Computed values

WTiO5 [No. 79] was studied in r²SCAN+U, where its modulus of rigidity equals 61 GPa and its elastic modulus (E) equals 163 GPa.
Measurements on AlN (P63mc) find a shear modulus of 131 GPa and a Young's modulus of 320 GPa (295 K, ultrasonic pulse-echo overlap). Within r2SCAN, aluminum nitride (AlN) [No. 55] is found to have a modulus of rigidity of 129 GPa and an elastic modulus (E) of 321 GPa.
CuNbN2 [R-3m] was studied in r2SCAN, where its modulus of rigidity equals 62 GPa and its elastic modulus (E) equals 171 GPa.
Within r2SCAN, Be6SiO8 [No. 62] is found to have a modulus of rigidity of 130 GPa and an elastic modulus (E) of 316 GPa.
Within r2SCAN, Cd3Li [No. 221] is found to have a modulus of rigidity of 14 GPa and an elastic modulus (E) of 38 GPa.
Within r2SCAN, Ga2InCa2GeSi2O12F [No. 11] is found to have a modulus of rigidity of 53 GPa and an elastic modulus (E) of 137 GPa.
Within r2SCAN, V3Ti2C5 [No. 12] is found to have a modulus of rigidity of 218 GPa and an elastic modulus (E) of 527 GPa.
rock-salt thorium monocarbide [No. 225] was studied in r2SCAN, where its modulus of rigidity equals 78 GPa and its elastic modulus (E) equals 196 GPa.
In2TlP3S12 [No. 5] was studied in r²SCAN+rVV10, where its modulus of rigidity equals 14 GPa and its elastic modulus (E) equals 35 GPa.
Within PBEsol, Cr5C4N [No. 38] is found to have a modulus of rigidity of 290 GPa and an elastic modulus (E) of 694 GPa.
Within r2SCAN, Al7Ag2 [No. 162] is found to have a modulus of rigidity of 38 GPa and an elastic modulus (E) of 100 GPa.
Heusler InZrCu2 was studied in r²SCAN+rVV10, where its modulus of rigidity equals 59 GPa and its elastic modulus (E) equals 154 GPa.